Computed values

rMS-RPBEl run on RuCoNiCu2Al5 in Amm2 finished: D(E) averaged from about 0.2 eV below to about 0.2 eV above E_F = 0.268 states/eV per atom, DOS spin polarization near E_F = 8.75 %, highest spin moment of any atom = 0.587 Bohr magnetons
DFT-PBEsol run on TiNi4Zn2Ge in P4/mmm, ordered P4/mmm structure with 33% unlike-atom pairs finished: D(E) averaged from about 0.4 eV below to about 0.4 eV above E_F = 0.675 states/eV per atom, energy relative to the P4/mmm ordering with 100% unlike pairs = -43.49 meV atom⁻¹
DFT-PBEsol run on LuZrFeGe2 in C2/m finished: volume per atom = 17.1 Å³ per atom
DFT-PBEsol run on CaMg2S3 in C2/m finished: transverse elastic wave velocity in the polycrystal = 4.157 km/s, Debye temperature (elastic) = 513.6 K
DFT-HSE06 run on Fe6Ga2N in P4/mmm, (001) biaxial strain, ε = +1.6% finished: magnetization M = 1.75 Bohr magnetons per atom
DFT-HSE06 run on cupric sulfide in P63mc finished: calculated electronic band gap = 0.00 eV
v2-sregTM run on Ni2ZrTi in C2/m, at 7.5 GPa finished: D(E) averaged from about 0.2 eV below to about 0.2 eV above E_F = 0.602 states/eV per atom
CAM-B3LYP run on hexaindium heptasulfide in P21/m, uniaxial strain ∥ [010]: +1.6% (remark: doubtful: the run may have ended in a false, metastable or unconverged electronic or spin state) finished: calculated direct band gap = 3.411 eV [lab value: unstrained In6S7 (P21/m): band gap 0.93 eV (optical band-edge spectroscopy)]
r²SCAN+D3(BJ) run on C4H12Br4FeAs in F-43m, +4.5% shear deformation between [001] and [110] finished: magnetization M = 0.23 Bohr magnetons per atom
GAM run on C8H8BrNO2 in P21, +2.25% shear strain between [100] and [010] finished: calculated electronic band gap = 2.37 eV
rVV10 run on TaNTe in P4/nmm finished: ΔH_f = -0.61 eV atom⁻¹
DFT-HSE06 run on Ba2Ca2Zn2AsPBi2 in Cm, external pressure of 4.5 GPa finished: calculated electronic band gap = 0.64 eV
DFT-PBEsol run on MoCr2Ge in Ama2, external pressure of 9 GPa finished: D(E) averaged from about 0.2 eV below to about 0.2 eV above E_F = 0.680 states/eV per atom
PET-MAD-S 1.6 (machine-learned potential) run on CaYCu2Sn2 in P-3m1 finished: lowest zone-center optical phonon frequency (negative if imaginary) = -46.96 cm^-1
DFT-PBEsol run on mercuric tungstate in I41/a finished: volume per atom = 12.9 Å³ per atom [lab value: HgWO4 (C2/c): volume 13.47 Å³/atom (295 K, diffraction)]
RS-DDH run on MgZn4S3Se2 in Imm2 finished: calculated direct band gap = 3.200 eV